## Bi2ILuO4 (P4/mmm)
DFT (PBEsol) results
average volume per atom: 18 A^3/atom
experiment: volume 17.89 Å³/atom (diffraction)

## trimagnesium diantimonide (C2/m)
DFT (PBEsol) results
average volume per atom: 26 A^3/atom
experiment: Mg3Sb2 (P-3m1): volume 26.18 Å³/atom (diffraction)

## H4Li3Na (Pm-3m)
DFT (PBE) results
average volume per atom: 10 A^3/atom

## Na8OS3 (Pm-3m)
PET-OMAD-S (machine-learned potential) results
average volume per atom: 21 A^3/atom

## alpha-gallium(III) nitride, -2% uniaxial strain parallel to [0001]
PET-OMAD-S (machine-learned potential) results
average volume per atom: 11 A^3/atom
experiment: unstrained GaN (P63mc): volume 11.52 Å³/atom (diffraction)

## rock salt lead sulphide
DFT (PBEsol) results
average volume per atom: 26 A^3/atom
experiment: volume 25.98 Å³/atom (200 K, diffraction)

## tetragonal platinum monosulfide, -1.5% uniaxial strain parallel to [001]
DFT (PBEsol) results
average volume per atom: 18 A^3/atom
experiment: unstrained PtS (P42/mmc): volume 18.36 Å³/atom (diffraction)

## 3R-calcium disilicide (R-3m), +2.4% uniaxial strain parallel to [1-100]
r2SCAN meta-GGA results
average volume per atom: 23 A^3/atom
experiment: unstrained CaSi2 (P-3m1): volume 22.25 Å³/atom (diffraction)